First-principles data

LaLuO3 (space group P3m1) was studied in WC, where its cell volume per atom equals 14.3 Å³ per atom. MgZn₃Cr₈O₁₆ (space group Cm) was studied in PBE+U, where its net magnetization equals 0.00 Bohr magnetons per atom. Within DFT (PBEsol), AuVOSe (space group Pmm2) is found to have a density ρ of 8.730 g cm⁻³, a mean NN distance of 2.139 Å, a unit cell dimension a of 3.232 Å, a unit-cell edge length b of 3.648 Å, a length of lattice vector c of 5.533 Å and a mean Au-site bond distance (CN = 4) of 2.517 Å. TaB (space group Fm3̄m) was studied in DFT (r2SCAN), where its N(E) within ~0.2 eV of EF equals 0.167 states/eV per atom and its ⟨vF⟩ equals 6.290 10⁵ m/s. As measured, Pt (Fm-3m) has a C11 of 347 GPa (fcc), a C12 of 250.7 GPa (fcc, 298 K) and a C44 of 77 GPa (extrapolated to 0 K). Pt was studied in GFN1-xTB (tight binding), where its C11 equals 198.0 GPa, its C12 equals 188.0 GPa and its C44 equals -15.77 GPa. Within DFT (PBEsol), Cu4In3AlO8 (space group C2/m) (+0.75% biaxial strain in the (001) plane) is found to have a unit cell dimension a of 11.69 Å, a unit-cell edge length b of 3.205 Å, a length of lattice vector c of 11.12 Å, a density ρ of 6.090 g cm⁻³, a mean NN distance of 1.905 Å and a minimum first-shell distance around Cu of 1.818 Å. Within DFT (PBEsol), Cu₁₂Sn₃Sb (space group Pmm2) is found to have a ΔEf of -0.01 eV atom⁻¹. Within PBE+D4, InN (space group P6₃/mmc) (remark: doubtful: it includes the strain energy of another functional's geometry) is found to have an energy difference ΔE with respect to the wurtzite phase of 336.1 meV per atom. Within r2SCAN+rVV10, Sn₂SSe (space group Pmm2) (-1.5% uniaxial strain along [010]) is found to have an energy relative to the unstrained structure of 2.758 meV per atom and a uniaxial stress (tension positive) of -2.299 GPa. Within hybrid DFT (HSE06), ScBN₂ (space group P3̄m1) (on the lattice of AlBN2) is found to have a calculated energy band gap of 0.00 eV. Within rVV10, AlB3As4 (space group C2/m) is found to have a ΔEf of 0.29 eV atom⁻¹. Ni₉Al₃C (space group P4/mmm) (at 3 GPa) was studied in AM05, where its N(E) within ~0.4 eV of EF equals 0.636 states/eV per atom. YScGaN₃ (space group P3m1) was studied in DFT (PBEsol), where its hole effective mass (harmonic mean over directions) equals 0.607 mₑ. In₃P₂Sb (space group Imm2) was studied in MACE-MPA-0 (machine-learned potential), where its GH equals 22.40 GPa, its Hill-averaged Young's modulus equals 59.26 GPa, its Poisson's ratio νH in the Hill approximation equals 0.323, its calculated Vickers hardness (empirical relation) equals 3.382 GPa, its polycrystalline P-wave velocity equals 4.138 km s⁻¹ and its polycrystalline transverse sound velocity equals 2.117 km s⁻¹. Within DFT-LDA, In₂AuGaP₄ (space group Pmm2) (-2.4% biaxial strain in the (100) plane) is found to have a N(E) within ~0.2 eV of EF of 0.359 states/eV per atom. In experiments on MgAl2S4 (Pnma), the volume is 19.10 Å³/atom (diffraction). Within SevenNet-0 (machine-learned potential), MgAl₂S₄ (space group Fd3̄m) is found to have a cell volume per atom of 19.1 Å³ per atom. Within DFT (PBE), a freestanding sheet of SnGeS₄ (on the lattice of SnGeSe4) is found to have a mean NN distance of 2.524 Å, a thickness between the outermost atoms of 2.783 Å and a mean S-site bond distance (CN = 3) of 2.571 Å. BaCaVO₄ (space group I4mm) was studied in DFT-LDA, where its net magnetization equals 0.10 Bohr magnetons per atom. Experiment gives HfTiO4 (orthorhombic, Pbcn) an optical gap of 3.42 eV (film, annealed, indirect allowed transition, XPS Hf:Ti 0.38:0.62, optical absorption). HfTiO₄ (space group I4̄m2) (+1.5% shear strain between [110] and [001]) was studied in GW (G0W0 from PBE) (remark: doubtful: the cells may differ in a second way, such as a distortion that only some of them made, so their differences needn't come from the stated change), where its calculated energy band gap equals 4.28 eV. Within DFT (r2SCAN), thortveitite-type Mg₂As₂O₇ (space group C2/m) is found to have a calculated Eg (direct) of 4.167 eV. B20 MnSi (+2.4% uniaxial strain along [110], other dimensions held) was studied in MACE-MPA-0 (machine-learned potential), where its energy relative to the unstrained structure equals 6.686 meV per atom and its uniaxial stress (tension positive) equals 7.437 GPa. Fe₃Pt₆Ni₂Ag (space group C2/m) (+2.4% biaxial strain in the (010) plane) was studied in DFT (PBE), where its unit cell dimension a equals 9.552 Å, its unit-cell edge length b equals 5.443 Å, its length of lattice vector c equals 6.818 Å, its density ρ equals 14.66 g cm⁻³, its mean NN distance equals 2.683 Å and its minimum first-shell distance around Ni equals 2.698 Å. Within GFN1-xTB (tight binding), GaAl2P3 (space group Cmc21) (Cmc21 order with 33% unlike pairs) is found to have an energy relative to the Cm ordering of 5.997 meV per atom. Within DFT (PBE), Ag₃CdNiSe₄ (space group P4̄3m) (+1% uniaxial strain along [001], other dimensions held) is found to have a N(E) within ~0.2 eV of EF of 0.704 states/eV per atom, a spin polarization P close to the Fermi level of 7.76 %, a largest single-site spin moment (m_max) of 0.675 μB, an energy relative to the unstrained structure of 0.274 meV per atom and a uniaxial stress (tension positive) of 0.469 GPa.